First-principles data

Formula & Symmetry & System & Theory & Remark & Result & lab value \\
\hline
GaP & Pa3̄, no. 205 & - & PBEsol & - & bulk modulus 80 GPa & GaP (zincblende, F-43m): bulk modulus 88 GPa \\
Sc₂InGaO₆ & R32, no. 155 & 0% unlike-species pairs, R32 ordering & PBE & - & volume 12 Å³/atom & - \\
CuSn2 & I4/mmm & on the lattice of AgSn2 & PBEsol & - & density of states within about 0.2 eV of the Fermi level 0.396 states/eV per atom; mean Fermi velocity 8.888 10⁵ m/s & - \\
Er₂MnB₂ & P4₂/mnm, no. 136 & - & PBE & - & lattice constant a 5.712 Å; lattice constant c 9.778 Å & - \\
L12 Pd3Sn & Pm-3m & +1% uniaxial strain along [111], other dimensions held & PBE & - & lowest optical phonon at the zone centre (negative if imaginary) 96.97 cm⁻¹ & - \\
MgZnO₂ & P4/mmm, no. 123 & +3% biaxial (001) strain at constant perpendicular cell length & HSE06@PBE & - & calculated smallest direct gap 3.684 eV & MgZnO2 (alloy, P63mc): band gap 4.5 eV (film) \\
GeSb₂SeTe₃ & - & ultrathin sheet, +1% in-plane biaxial strain & PBEsol & - & energy relative to the unstrained cell 1.429 meV/atom; mean in-plane stress, positive in tension 1.117 N/m & - \\
Ga2PAs & Cmm2 & -2% uniaxial strain along [100] & PBEsol & - & volume 21 Å³/atom & - \\
GdYV₂O₈ & I4̄m2, no. 119 & - & PBE+U & - & volume 14 Å³/atom & - \\
Cs₃ZnCl₅ & I4/mcm, no. 140 & - & HSE06@PBE & - & calculated smallest direct gap 5.858 eV & - \\
AlN & F4̄3m, no. 216 & +1% isotropic strain within the (111) plane & PBE & - & lattice constant a 4.431 Å; density 3.130 g/cm³; mean distance to the nearest neighbour 1.910 Å; shortest distance from N to its first shell of neighbours 1.910 Å; longest distance from N to its first shell of neighbours 1.921 Å; strain normal to the (111) plane -0.341 % & unstrained AlN (wurtzite, P63mc): density 3.26 g/cm³ (300 K); unstrained AlN (zincblende, F-43m): a = 4.36 Å \\
Mn6IrPd & P-6m2 & -0.8% uniaxial strain along [0001] & PET-OMAD-S (machine-learned potential) & - & energy relative to the unstrained cell 0.965 meV/atom; uniaxial stress, positive in tension -3.391 GPa & - \\
ScGe₂SbTe₅ & P3m1, no. 156 & - & PBE0 & - & calculated band gap 1.3 eV & - \\
AlCu & P4/mmm & +2.25% biaxial strain in the (001) plane & PBEsol & - & lattice constant a 2.881 Å; lattice constant c 3.183 Å; density 5.688 g/cm³; mean distance to the nearest neighbour 2.586 Å; shortest distance from Cu to its first shell of neighbours 2.586 Å; longest distance from Cu to its first shell of neighbours 2.881 Å & unstrained AlCu (η, C2/m): density 5.31 g/cm³ \\
HfZr₃O₈ & P4̄m2, no. 115 & - & MACE-MPA-0 (machine-learned potential) & - & volume 12 Å³/atom & - \\
HfSi₇C₈ & P3m1, no. 156 & - & GFN1-xTB (tight binding) & - & volume 12 Å³/atom & - \\
Sr₂HfZrO₆ & I4/m, no. 87 & -1.5% biaxial (001) strain at constant perpendicular cell length & LDA & - & mean electron effective mass 0.66 m_e & - \\
WTi₂VO₈ & C222, no. 21 & +1.2% uniaxial deformation along [010] & SCAN & - & net magnetic moment 0.2 μB/atom & - \\
Hf₂Ta₃MoC₆ & Cm, no. 8 & - & r2SCAN & - & density of states within about 0.4 eV of the Fermi level 0.299 states/eV per atom & - \\
NbW₄ & R3̄m, no. 166 & - & PBE & - & volume 16 Å³/atom & - \\
hexagonal-diamond Ge & P6₃/mmc, no. 194 & - & GFN1-xTB (tight binding) & without LO-TO splitting & highest zone-center phonon frequency 230 cm-1 & highest zone-centre phonon 299 cm⁻¹ (4-layer polytype, powder, Raman) \\
GeSe & - & ultrathin sheet, +0.75% uniaxial strain along the shortest lattice vector & PBEsol & - & electron affinity 3.5 eV & - \\
AlB2-type HoB₂ & - & +1% isotropic strain within the (0001) plane & WC & doubtful & density of states within about 0.2 eV of the Fermi level 4.729 states/eV per atom; spin polarisation near the Fermi level -92.74 % & - \\
Ge₂HfN₄ & P2₁/m, no. 11 & - & PBE0 & - & calculated smallest direct gap 3.619 eV & - \\